Computed values

At the HSE level, Y3InO6 (Ia-3, cubic) shows a computed band gap of 4.04 eV. Measurements on Y1.5In0.5O3 (alloy, Ia-3) find a band gap of 4.7 eV (film, UV-vis transmission). At the r²SCAN level, K2VS2F (P2/m, monoclinic) shows a computed band gap of 0.64 eV. At the HSE level, K2BeO2 (P2_1/c, monoclinic) shows a computed band gap of 4.66 eV. According to DD-r²SCANH with spin-orbit coupling, Na2CaBi2Nb4O15 (Cmc2_1, orthorhombic) has a computed band gap of 4.40 eV. At the DD-r²SCANH with spin-orbit coupling level, Cu2SiSeS2 (Imm2) shows a computed band gap of 1.23 eV. According to GGA-PBEsol, Cu2TiTe3 (C2/m) has a computed band gap of 0.00 eV. According to r²SCAN+rVV10, Ho2Cu4As5 (I4/mmm, tetragonal) (remark: 4f levels left out) has a computed band gap of 0.00 eV. According to HSE, MgCd3S4 (I-42m) has a computed band gap of 2.70 eV.